Co3Ga4 (Cmmm, #65) / r²SCAN / largest atom-resolved magnetic moment: 0.70 μ_B / μ_0M_s: 0.02 T / Fermi-level spin polarization magnitude: 1 %
LiThBiTe (P-3m1, #164), neutral Vac(Te) defect, Te-rich conditions / r²SCAN+D4 / formation energy: 4.18 eV
Cs2CuAsSe4 (I-4, #82) / HSE / average volume per atom: 32.5 Å³/atom
La3AsS2 (I4/mmm) / a learned potential, quasi-harmonic to first order, on a structure that the potential relaxed and DFT didn't / average linear thermal expansion coefficient at 300 K (machine-learning potential): 9.3 10⁻⁶/K / average coefficient of linear thermal expansion between 300 and 1000 K from a machine-learned interatomic potential: 9.7 10⁻⁶/K / average Grüneisen parameter at 300 K from a machine-learning potential: 1.57 / MLIP-predicted isochoric thermal pressure coefficient at 300 K: 2.35 MPa/K / α_a(300 K) from a machine-learned interatomic potential: 9.5 10⁻⁶/K / linear thermal expansion coefficient along the b axis at 300 K from a machine-learned potential: 9.5 10⁻⁶/K
Cu2Al (I4/mmm), (110) surface / r²SCAN / E_vac − E_F: 4.76 eV
Ni2Pt (P4/mmm, #123) / r²SCAN / average volume per atom: 12.3 Å³/atom
ZrNb6Al5 (P6/mmm), (10-10) surface / r²SCAN / surface energy per unit area: 2.08 J m⁻²
Nd4TeSe5 (P21/m, #11) / r²SCAN+rVV10 / elongation of the equilibrium crystal habit: 1.01 / flatness of the Wulff construction: 1.11 / largest {hkl} Wulff area fraction: 25 % / area-weighted mean surface energy from the Wulff construction: 0.78 J m⁻² / nanoparticle formation energy (size 5 nm): -1.976 eV per atom / particle sphericity from the Wulff construction: 0.93
Cu3AsS4 (Pmn21) / HSE / average volume per atom: 18.5 Å³/atom; vs measured: volume = 18.37 Å³/atom (diffraction)
TiGeSiO6 (P321, #150) / HSE / magnetic moment: 0.00 μB/atom
V2O5 (P-3m1, #164), spin-restricted / r²SCAN / density: 2.25 g cm⁻³ / cohesion energy: 5.78 eV per atom; vs measured: V2O5 (Pmmn): cohesive energy = 5.68 eV per atom (atomization enthalpy at 298 K, from measured heats, thermochemical cycle); V2O5 (orthorhombic, Pmmn): density = 3.35 g/cm³
ZnBeSnSiN4 (Pc, #7), Ga(Sn) defect / the study of a defect (r²SCAN, against HSE06's band edges, with one trapped carrier's self-interaction removed) / defect formation energy at mid-gap under the most favorable growth conditions: 0.72 eV